We ran PBE+U on tetragonal Eu3In4Ge in No. 140 and found that its maximum site-projected spin moment is 6.740 μ_B. We ran DFT-PBE on rhombohedral BaFe2ZrO6 in No. 146 and found that its maximum site-projected spin moment is 3.713 μ_B and its orientationally averaged effective hole mass (harmonic average) is 2.331 m0. We ran hybrid DFT (HSE06) on rhombohedral InAlCuO4 in No. 160 and found that its maximum site-projected spin moment is 0.792 μ_B. When rutile MnF2 in No. 136 (+3.6% biaxial strain in the (001) plane) is calculated with LDA+U (remark: not the ground state), the maximum site-projected spin moment is 4.682 μ_B, the E_strained − E_unstrained is 12.04 meV/atom and the average of the two in-plane principal stresses (tension taken as positive) is 4.639 GPa. Measurements on unstrained MnF2 (rutile, P42/mnm) find an ordered moment of 5 μB (for Mn). We ran DFT-PBE on cubic Ni20Sn3C6 in No. 225 and found that its maximum site-projected spin moment is 0.000 μ_B. We ran DFT (r2SCAN) on monoclinic Hf2TiVO8 in No. 12 (-2.4% biaxial strain in the (001) plane) and found that its maximum site-projected spin moment is 0.978 μ_B. We ran DFT (r2SCAN) on K2Fe2As2O9 in P-1 and found that its maximum site-projected spin moment is 3.970 μ_B. When cubic CuCr2S4 in No. 227 (at 1.5 GPa) is calculated with hybrid DFT (HSE06), the maximum site-projected spin moment is 2.975 μ_B. When rhombohedral MnS in No. 166 (+0.8% uniaxial strain along [0001]) is calculated with WC, the maximum site-projected spin moment is 4.107 μ_B, the E_strained − E_unstrained is 0.319 meV/atom and the uniaxial normal stress (compression negative) is 0.806 GPa. As measured, unstrained MnS (α, Fm-3m) has an ordered moment of 5 μB (for Mn, low temperature, neutron diffraction). When KCuCrN2 in P-4m2 is calculated with LAK, the maximum site-projected spin moment is 2.591 μ_B. We ran PBE+U on rhombohedral Rb2NaV3F12 in No. 166 and found that its maximum site-projected spin moment is 1.900 μ_B. We ran DFT-PBE on rhombohedral Ba6SrV10 in No. 166 and found that its maximum site-projected spin moment is 0.000 μ_B. We ran AM05 on VTaO4 in P-4m2 and found that its maximum site-projected spin moment is 1.835 μ_B. We ran DFT-PBE on cubic MnHgPb in No. 215 and found that its maximum site-projected spin moment is 3.960 μ_B. When monoclinic VMn5O8 in No. 12 is calculated with PBE+U, the maximum site-projected spin moment is 4.610 μ_B. When monoclinic TiMn5O8 in No. 12 is calculated with DFT (r2SCAN), the maximum site-projected spin moment is 4.390 μ_B. We ran DFT-PBEsol on CsCl-type MnPt (remark: not the ground state) and found that its maximum site-projected spin moment is 3.725 μ_B. Experiment gives MnPt (tetragonal, P4/mmm) an ordered moment of 4.3 μB (for Mn, 290 K). When cubic K4Ni3ZnF12 in No. 229 is calculated with PBE+U, the maximum site-projected spin moment is 1.840 μ_B. When CuGe2Pb3O6 in P4mm is calculated with LDA+U, the maximum site-projected spin moment is 0.137 μ_B. We ran LDA+U on ramsdellite MnO2 in No. 62 (remark: not the ground state) and found that its maximum site-projected spin moment is 2.805 μ_B. As measured, MnO2 (P42/mnm) has an ordered moment of 2.34 μB (for Mn). When rhombohedral Mn2TeSe in No. 166 (+1.5% shear strain between [11-20] and [0001]) is calculated with DFT-PBEsol, the maximum site-projected spin moment is 3.880 μ_B, the E_strained − E_unstrained is 0.577 meV/atom and the tangential stress is 0.598 GPa. When orthorhombic HfNb2TiO8 in No. 25 is calculated with DFT-PBEsol, the maximum site-projected spin moment is 0.483 μ_B. When orthorhombic Hg2MnAlO5 in No. 46 is calculated with PBE+U, the maximum site-projected spin moment is 4.000 μ_B. When orthorhombic Ba2SmCu3O7 is calculated with hybrid DFT (HSE06), the maximum site-projected spin moment is 4.921 μ_B.